## CsNaSeF6 (P312), +2% biaxial strain in the (0001) plane
PBEsol results
remark: without LO-TO splitting
maximum zone-center phonon frequency (no LO-TO splitting): 516 cm-1

## CdNi2Ga (P4/mmm)
HSE06 results
lowest optical phonon frequency at Γ (imaginary shown as negative): 106.0 cm-1

## SbGa2B2P5 (R3m), at 1.5 GPa
HSE06 results
computed bandgap: 0.00 eV

## trigonal Y3ScC2Te2 (P3m1, #156)
PBEsol results
compression modulus: 97 GPa

## monoclinic Ba2CaWO6 (C2/m, #12)
HSE06 results
computed lowest direct band-gap energy E_dir: 4.360 eV
measured: Ba2CaWO6 (I4/m): optical gap 3.6 eV (at room temperature, from the onset of optical absorption)

## monoclinic K3LaBr6 (C2/m, #12)
r2SCAN results
computed lowest direct band-gap energy E_dir: 4.496 eV

## tetragonal LuCuOS (P4/nmm, #129), at 5 GPa
r2SCAN results
length of lattice vector a: 3.702 angstrom
lattice parameter c: 8.126 angstrom
density: 8.546 g/cm3
⟨dNN⟩: 2.263 angstrom
⟨d⟩ from the Lu site to its 4 NNs: 2.162 angstrom

## monoclinic SbTeS (C2/m, #12)
PET-OMAD-S (machine-learned potential) results
remark: doubtful: it relaxed to a cell whose proportions differ from the given one's by over 8%
heat of formation: -0.17 eV/atom

## tetragonal InSbS2 (P4/mmm, #123)
MACE-MPA-0 (machine-learned potential) results
remark: without LO-TO splitting
maximum zone-center phonon frequency (no LO-TO splitting): 169 cm-1

## AuSbS2 (P-1)
PBEsol results
computed bandgap: 0.78 eV

## tetragonal GaAl2As2Sb (I-4m2, #119), uniaxially strained by +1.5% along [100]
DD-r²SCANH results
computed lowest direct band-gap energy E_dir: 1.659 eV

## tetragonal Ca2PtPd (P4/mmm, #123)
PBEsol results
compression modulus: 72 GPa

## triclinic AuInTe2 (P1, #1), biaxial ε∥ = +0.8%, (001) plane
PBEsol results
E_strain: 0.687 meV atom⁻¹
direction-averaged in-plane stress σip (positive for tension): 0.456 GPa

## rhombohedral Pb3GeO6 (R-3, #148)
r2SCAN results
hole effective mass mh* harmonically averaged over directions: 1.086 m₀

## tetragonal Ba4NiZn (P4/mmm, #123)
r2SCAN results
heat of formation: 0.02 eV/atom

## orthorhombic Ta4CuAu2 (Cmmm, #65)
PBEsol results
volume: 16.5 Å³/atom